HfTiCu3 (P4mm, no. 99), 1 + 1 superlattice; LDA; electronic DOS in a window of about ±0.4 eV centered on the Fermi energy 0.536 states/eV per atom; spin polarization around the Fermi energy 1.01 %; largest on-site spin moment 0.190 μB
ordered NbSe0.5S0.5 (Pmm2, no. 25), 1 + 1 superlattice; SOGGA; V/N 16 Å³ per atom
Ti3Si (Pmmn, no. 59); MS-PBEl; V/N 16 Å³ per atom
Ti2Cu5Ni5 (Pmma, no. 51), 2 + 2 superlattice; GGA-PBEsol; Debye characteristic temperature from elastic data 445.6 K
Pb2Bi2S5, free-standing 2D crystal, two layers, parallel, S over a deeper S; r²SCAN+rVV10; lattice parameter a 4.088 Å; average nearest-neighbour interatomic distance 2.851 Å; thickness d from the bottommost to the topmost atom 29.77 Å; center-to-center interlayer distance 16.24 Å
PbAt2, sheet, two layers, turned 180°, At over Pb; r²SCAN+rVV10; IP 6.0 eV
NbMoN (P4/nmm, no. 129); r²SCAN; D_calc 9.030 g cm⁻³; average nearest-neighbour interatomic distance 2.172 Å; lattice parameter a 3.090 Å; lattice parameter c 7.814 Å; avg. NN distance (Mo) 2.156 Å [expt.: a = 3.095, c = 7.799 Å]
MoAs2 (Cmc21); r²SCAN; V/N 17 Å³ per atom [expt.: MoAs2 (C2): volume 16.77 Å³/atom (diffraction)]